{"formula": "Mn2PtPd", "sg": "P4/mmm", "xc": "r²SCAN", "remark": "not the ground state", "volume per atom [Å³ per atom]": 15}
{"formula": "Cu4ZrHf", "sg": "#216", "xc": "r²SCAN", "density [g/cc]": 9.870, "nearest-neighbor distance averaged over all atoms [Å]": 2.640, "lattice parameter a [Å]": 7.064, "mean bond length between the Cu site and its 6 nearest neighbours [Å]": 2.498}
{"formula": "Ag2CoAl3", "sg": "P4/mmm", "xc": "PET-OMat-S (machine-learned potential)", "bulk elastic modulus [GPa]": 102}
{"formula": "AgIr3Sr2", "sg": "#166", "xc": "PBEsol", "remark": "without LO-TO splitting", "maximum zone-center phonon frequency (no LO-TO splitting) [cm^-1]": 208}
{"formula": "Ag4SiGeS6", "sg": "#8", "xc": "PBEsol", "remark": "doubtful: it relaxed to a cell whose proportions differ from the given one's by over 8%", "D(E) averaged from about 0.4 eV below to about 0.4 eV above E_F [states/eV per atom]": 0.114, "G_VRH [GPa]": 15.40, "Hill Young's modulus E_H [GPa]": 42.76, "highest zone-center phonon frequency of the computed cell [cm^-1]": 549.7, "excess enthalpy over a mechanical mixture of Imm2 Ag2GeS3 and Imm2 Ag2SiS3 [meV per atom]": 0.340, "ν_VRH": 0.388}
{"formula": "SnNb2Ti", "sg": "#40", "xc": "vdW-DF3-opt1", "remark": "doubtful: it includes the strain energy of another functional's geometry", "enthalpy of formation [eV/atom]": -0.2}
{"formula": "Ag2Li6B", "sg": "#225", "case": "in the unit cell of Pd6Ag2B", "xc": "optB86b-vdW", "D(E) averaged from about 0.2 eV below to about 0.2 eV above E_F [states/eV per atom]": 0.404}
{"formula": "AlGa2InSb4", "sg": "#82", "case": "uniaxial strain ∥ [110]: +3%", "xc": "r²SCAN", "lattice parameter a [Å]": 6.345, "unit-cell parameter c [Å]": 12.30, "density [g/cc]": 5.157, "nearest-neighbor distance averaged over all atoms [Å]": 2.686, "d_min(In–first shell) [Å]": 2.819, "largest In–ligand distance in the first coordination shell [Å]": 2.843}
{"formula": "Cd3GeI8", "sg": "#166", "case": "(0001) in-plane biaxial strain of +0.5%", "xc": "rMS-RPBEl", "calculated band gap [eV]": 2.0}
{"formula": "Nb2CSb", "sg": "#166", "xc": "PBEsol", "bulk elastic modulus [GPa]": 179}
{"formula": "GeSiC", "sg": "#44", "case": "uniaxial strain ∥ [100]: +1.5%", "xc": "GFN1-xTB (tight binding)", "E_strain [meV per atom]": 1.885, "uniaxial stress σ (positive in tension) [GPa]": 2.827}
{"formula": "TiTaGe", "sg": "#139", "xc": "HSE06", "D(E) averaged from about 0.2 eV below to about 0.2 eV above E_F [states/eV per atom]": 0.393, "G_VRH [GPa]": 74.91, "Hill Young's modulus E_H [GPa]": 197.5, "stiffness matrix element C11 [GPa]": 252.7, "stiffness matrix element C12 [GPa]": 158.6, "stiffness matrix element C13 [GPa]": 115.7}
{"formula": "GeS2", "sg": "#122", "case": "(110) in-plane biaxial strain of +2.4%", "xc": "PBEsol", "lowest zone-center optical phonon frequency (negative if imaginary) [cm^-1]": 82.70}
{"formula": "Al7P3AsSb3", "sg": "R3m", "xc": "PET-MAD-S 1.6+D3(BJ) (machine-learned potential)", "volume per atom [Å³ per atom]": 24}
{"formula": "GaNaSi", "sg": "#194", "xc": "PBEsol", "remark": "doubtful", "static ε_r": 41}
{"formula": "CaSr3K2Rb2As4", "sg": "#42", "xc": "MACE-MPA-0+D3(BJ) (machine-learned potential)", "volume per atom [Å³ per atom]": 35}
{"formula": "Fe2Ta2Te5Se", "sg": "Pm", "xc": "rev-vdW-DF2", "remark": "doubtful: it includes the strain energy of another functional's geometry", "excess enthalpy over a mechanical mixture of P21/m FeTaTe3 and P21/m FeTaSe3 [meV per atom]": 5.246}
{"formula": "B4 ZnO", "case": "uniaxial strain ∥ [1-100]: -0.5%", "xc": "optB88-vdW", "remark": "without LO-TO splitting", "maximum zone-center phonon frequency (no LO-TO splitting) [cm^-1]": 552, "experiment": "ZnO (P63mc): highest zone-centre phonon = 552 cm⁻¹ (the silent B1 mode, at 10 K, by inelastic neutron scattering, on a single crystal)"}
{"formula": "ZrGeO4", "sg": "#109", "xc": "MACE-MPA-0 (machine-learned potential)", "stiffness matrix element C44 [GPa]": 90.48, "ν_VRH": 0.300, "speed of sound (longitudinal, polycrystalline) [km/s]": 7.283, "v_t (polycrystal) [km/s]": 3.892, "Debye temperature from elastic constants [K]": 572.2}
{"formula": "PtIn2", "sg": "Fm-3m", "xc": "SCAN", "D(E) averaged from about 0.2 eV below to about 0.2 eV above E_F [states/eV per atom]": 0.355, "average Fermi velocity [10⁵ m/s]": 11.93}
{"formula": "MgHg2Te3", "sg": "Imm2", "case": "at 6 GPa", "xc": "GW (G0W0 from HSE06)", "calculated band gap [eV]": 1.7}
{"formula": "Hg3CdMgTe5", "sg": "#160", "xc": "TASK", "calculated lowest direct band-gap energy E_dir [eV]": 0.456}
{"formula": "Sn5SSeTe3", "sg": "#8", "xc": "PBEsol", "density [g/cc]": 6.353, "lattice parameter a [Å]": 7.492, "lattice constant b [Å]": 4.327, "unit-cell parameter c [Å]": 17.71, "β (conventional cell) [°]": 98.12, "average distance from the Sn site to its first coordination shell [Å]": 3.055}
{"formula": "YAcRb2S4", "sg": "#10", "xc": "SevenNet-l3i5 (machine-learned potential)", "lowest zone-center optical phonon frequency (negative if imaginary) [cm^-1]": 54.36}